GFN1-xTB (tight binding) gives pyrite-type SiN2 a computed bandgap energy of 6.99 eV.

HSE06 gives ZnSe in Cmc2_1, #36 a computed bandgap energy of 2.46 eV. In experiments on ZnSe (cubic, F-43m), the band gap is 2.8 eV.

DSH gives BaZnAsH in P3m1, #156 a computed bandgap energy of 1.94 eV.

HSE06 gives MgCdSTe in Pmm2 a computed bandgap energy of 1.91 eV.

HSE03 gives AuIn2 in C2/c, #15 a computed bandgap energy of 0.00 eV. In the lab, AuIn2 (Fm-3m) shows a band gap of 0 eV (a metal, no gap).

HSE12s gives CuHg2BS4 in I-4, #82 (-0.75% uniaxial deformation along [100]) a computed bandgap energy of 1.42 eV.

HSE06 gives MoSe3 in Imma, #74 a computed bandgap energy of 0.00 eV.

LDA gives TiAs in P4/nmm a computed bandgap energy of 0.00 eV. Experiment gives TiAs (P63/mmc) a band gap of 0 eV (metallic, no gap).